Simulation summary

PdNiIn4 (P4/mmm), on the lattice of PdAuIn4 by HSE12s+SOC -> density of states within about 0.2 eV of the Fermi level 0.349 states/eV per atom
In₃Y₆O₂ (I4/mmm) by r²SCAN -> lattice constant a 4.686 Å, lattice constant c 24.66 Å, density 5.580 g/cm³, mean distance to the nearest neighbour 2.578 Å
NbSe₂Cl₂, two-dimensional (2D) nanosheet, -1% uniaxial strain in its plane, at right angles to a shortest lattice vector by HSE -> computed smallest direct gap 2.198 eV, energy relative to the unstrained cell 0.827 meV/atom, uniaxial stress, positive in tension -0.610 N/m
S (elemental sulfur) (I4/mmm), at 3 GPa by rVV10 (remark: without LO-TO splitting) -> highest zone-center phonon 708 cm⁻¹; vs measured: S (Fddd) at ambient pressure: highest zone-centre phonon = 477 cm⁻¹ (the highest of the modes with A_g symmetry, below 20 K, by vibrational spectroscopy)
Al₆GaSb₄As₃ (R3m) by GGA-PBEsol -> volume 26.4 Å³ per atom
Mn₆CN₂ (P3̄1m), at 15 GPa by SOGGA -> volume 8.8 Å³ per atom
NOCl (Tilden's reagent) (Pnma) by HSE06+D3 -> volume 19.2 Å³ per atom
Cu₂TlRbH₄ (F4̄3m) by r2SCAN-L -> volume 14.2 Å³ per atom